First-principles data

Experiment gives Sr3N2 (phase not stated) a formation enthalpy of -91.4 kcal/mol (298 K). We ran r²SCAN+rVV10 on Sr3N2 (Ia-3) and found that its heat of formation is -0.71 eV/atom.
When CuAsTe (Pnma) is calculated with r²SCAN+rVV10, from the optical spectrum, the plasma frequency ωp of the free electrons is 1.85 eV.
We ran r2SCAN on ScPdGe (P-62m) and found that its relative spread of the superconducting gap over the Fermi surface (r2SCAN, with any SOC correction) is 31 %, its intrinsic London penetration depth from r²SCAN, with any correction for spin-orbit coupling is 67 nm, its ξ0 (clean limit, r2SCAN + any SOC correction) is 121 nm, its λ × mean-squared phonon energy from r2SCAN (SOC correction included, if any) is 167 meV² and its logarithmic average phonon frequency ω_log in r2SCAN, including any spin-orbit correction is 13.1 meV.
In experiments on AlSb (F-43m), the band gap is 1.62 eV (zincblende) and the smallest direct gap is 2.22 eV (single crystal, 300 K, p-type, electroreflectance). When AlSb (F-43m) is calculated with QSGW with the vertex, the vertex-corrected QSGW band gap is 2.04 eV and the Eg^dir (QSGW + vertex) is 2.44 eV.
We ran Boltzmann equation in r²SCAN, with As's mass set to 31 on MgBeSi2As4 (I-4) (temperature: 300, grain: 20, mass of: As, mass: 31.0) and found that its average lattice thermal conductivity at room temperature for a grain size of 20 nm (BTE, r2SCAN, atomic mass of one element modified) is 5.56 W/mK.
Experimentally, Sr2MnO4 (I4/mmm) has a bulk modulus of 129 GPa (layered perovskite, quoted from earlier high-pressure experiment). When K2NiF4-type Sr2MnO4 is calculated with r2SCAN, the compression modulus is 139 GPa.
When ordered Hf0.75Ti0.25O2(112) (I-42m) is calculated with r2SCAN, the surface formation energy is 1.47 J/m².
We ran r²SCAN+rVV10 on PtAu2Sn4(100) (C2/m) and found that its workfunction is 4.46 eV.
When YbCuW2O8 (P2/c) is calculated with r²SCAN+U (remark: the magnetic order is undecided), the max. atomic moment is 0.73 μ_B, the magnetisation μ0M is 0.08 T, the magnitude of the spin polarization at the Fermi level is 100 % and the lowest energy among non-FM spin configurations, referenced to FM is -3 meV per magnetic atom.
We ran r2SCAN on SrNdAlO4 (I4mm) and found that its heat of formation is -3.42 eV/atom.
When K2PaF7 (potassium heptafluoroprotactinate(V)) (C2/c) is calculated with HSE06, on the structure from r²SCAN, of the electrons alone, at long wavelengths, the birefringence at the HSE06 level is 0.021 and the index of refraction calculated with HSE06 is 1.506.
When zircon-type thulium vanadate is calculated with r2SCAN, the phonon thermal conductivity κph in the direction where it is highest, from the Boltzmann equation with r2SCAN at room temperature is 8.45 W/mK.